We ran r2SCAN+D3(BJ)-ATM on a neutral Ag-site vacancy (site 2 of 2) in SrAg₂SnS₃Se (P1) (32-atom cell) and found that its computed largest eigenvalue gap in the neighborhood of the Fermi level is 0.673 eV and its computed energy gap between occupied and unoccupied states is 0.000 eV.

When Cd2STe (Cm) is calculated with DD-RSH-CAM, the computed largest eigenvalue gap in the neighborhood of the Fermi level is 1.383 eV and the computed energy gap between occupied and unoccupied states is 1.383 eV.

When a neutral Sb-on-Cd antisite defect in BaCaCdSb₂ (Cmc2₁) (30-atom cell) is calculated with DD-RSH-CAM, the computed largest eigenvalue gap in the neighborhood of the Fermi level is 0.295 eV, the computed energy gap between occupied and unoccupied states is 0.295 eV, the M_tot per cell is 1 μB and the highest spin moment of any atom is 0.147 μB.

When a substitutional Bi impurity at the Se site in a sheet of SnSe₂ (1 in 24) is calculated with HSE06, the computed largest eigenvalue gap in the neighborhood of the Fermi level is 0.865 eV and the computed energy gap between occupied and unoccupied states is 0.000 eV.

When a substitutional S impurity at the Cl site (site 1 of 4) in beta-CuAlCl₄ (1 in 16) is calculated with PBEsol, the computed largest eigenvalue gap in the neighborhood of the Fermi level is 2.774 eV and the computed energy gap between occupied and unoccupied states is 0.043 eV. Experiment gives undoped CuAlCl4 (P-42c) an optical gap of 4.39 eV (powder, diffuse reflectance).

When a neutral Se-on-S antisite defect (site 3 of 3) in W₃MoS₆Se₂ (P6̄m2) (36-atom cell) is calculated with HSE06, the computed largest eigenvalue gap in the neighborhood of the Fermi level is 0.769 eV and the computed energy gap between occupied and unoccupied states is 0.769 eV.

We ran DD-PBE0 on a substitutional Sn impurity at the Se site in wurtzite ZnSe (P6₃mc) (1 in 18) (remark: doubtful: the run may have ended in a false, metastable or unconverged electronic or spin state) and found that its computed largest eigenvalue gap in the neighborhood of the Fermi level is 0.609 eV, its computed energy gap between occupied and unoccupied states is 0.000 eV, its M_tot per cell is 0.500 μB and its highest spin moment of any atom is 0.138 μB. As measured, undoped ZnSe (wurtzite, P63mc) has a band gap of 2.8 eV (300 K, direct).

When a neutral P-site vacancy (site 1 of 2) in Al₄P₂AsSb (I4̄) (40-atom cell) is calculated with PBEsol0 (remark: doubtful: the moment doesn't fit the electron count, so bands are partly filled on this k-mesh), the computed largest eigenvalue gap in the neighborhood of the Fermi level is 0.622 eV, the computed energy gap between occupied and unoccupied states is 0.000 eV, the M_tot per cell is 0.750 μB and the highest spin moment of any atom is 0.037 μB.

When InGa₄BP₆ (P1) is calculated with HSE06, the computed largest eigenvalue gap in the neighborhood of the Fermi level is 1.357 eV and the computed energy gap between occupied and unoccupied states is 1.357 eV.

When hexagonal perovskite Ba₃LaRu₂O₉ is calculated with r2SCAN (remark: doubtful: the run may have ended in a false, metastable or unconverged electronic or spin state), the computed largest eigenvalue gap in the neighborhood of the Fermi level is 0.520 eV.

We ran M11 on As₄Se₃ (R3̄m) (remark: doubtful: the k-points may have missed a band edge, or a crossing of bands) and found that its computed largest eigenvalue gap in the neighborhood of the Fermi level is 1.746 eV and its computed energy gap between occupied and unoccupied states is 1.746 eV.

We ran HSE06 on a substitutional Al impurity at the Mn site (8-fold site) in La₃Mn₂Sb₃O₁₄ (R3̄m) (1 in 4) (remark: doubtful: the moment doesn't fit the electron count, so bands are partly filled on this k-mesh) and found that its computed largest eigenvalue gap in the neighborhood of the Fermi level is 2.009 eV, its computed energy gap between occupied and unoccupied states is 0.000 eV, its M_tot per cell is 15 μB and its highest spin moment of any atom is 4.454 μB.

We ran MS1 on InPO₄ (I4̄) and found that its computed largest eigenvalue gap in the neighborhood of the Fermi level is 3.987 eV and its computed energy gap between occupied and unoccupied states is 3.987 eV. Measurements on InPO4 (orthorhombic, Cmcm) find a band gap of 4.5 eV.

We ran DD-RSH-CAM on a substitutional Mo impurity at the As site in NaH₄AsO₅ (P2₁/m) (1 in 4) and found that its computed largest eigenvalue gap in the neighborhood of the Fermi level is 6.472 eV, its computed energy gap between occupied and unoccupied states is 6.472 eV, its M_tot per cell is 1 μB and its highest spin moment of any atom is 0.529 μB.

When a neutral P-site vacancy (site 1 of 2) in KNaMg₂P₂ (P4mm) (24-atom cell) is calculated with LDA (remark: doubtful: the moment doesn't fit the electron count, so bands are partly filled on this k-mesh), the computed largest eigenvalue gap in the neighborhood of the Fermi level is 0.570 eV and the computed energy gap between occupied and unoccupied states is 0.000 eV.

We ran r2SCAN+D3(BJ) on a substitutional H impurity at the O site in zircon-type LuVO₄ (1 in 24) (remark: doubtful) and found that its computed largest eigenvalue gap in the neighborhood of the Fermi level is 2.735 eV. In the lab, undoped LuVO4 (I41/amd) shows a band gap of 3.79 eV (normal-incidence reflectance maximum).